First-principles data

Compound	Space group	System	Method	Result	experiment
In4P2BiSb	Pmm2	-	r2SCAN	bulk modulus B 51 GPa	-
AlB2InP4	P3m1, trigonal	(0001) biaxial strain, ε = -3%	SCAN+rVV10	D(E) averaged from about 0.2 eV below to about 0.2 eV above EF 0.171 states/eV per atom; strain energy per atom 21.95 meV per atom; average in-plane stress (tensile positive) -6.825 GPa	-
As2CdGaPd10	Pmmm, orthorhombic	+1% biaxial strain in (100), no Poisson relaxation	PBEsol	D(E) averaged from about 0.4 eV below to about 0.4 eV above EF 0.340 states/eV per atom; strain energy per atom 3.364 meV per atom; average in-plane stress (tensile positive) 3.521 GPa	-
P2O5	P63/mmc	-	HSE06+D3	calculated minimum vertical band gap 3.122 eV	-
θ-tantalum mononitride	P-6m2, hexagonal	-	vdW-DF3-opt2	V/N 11 Å³/atom	volume = 10.78 Å³/atom (diffraction)
FeGaPt2	P4/mmm, tetragonal	-	LDA	lowest optical phonon frequency at Γ (imaginary shown as negative) 51.67 cm^-1	-
C3H12AlN	R3m, rhombohedral	-	MGGAC	electron effective mass 1.61 mₑ	-
BaCF2MnO3	P63/m, hexagonal	ferromagnetic (0001) planes stacked antiferromagnetically	HSE06+BSE	EB of the lowest-lying direct exciton 1.225 eV; n(589 nm) with excitonic effects 1.662	-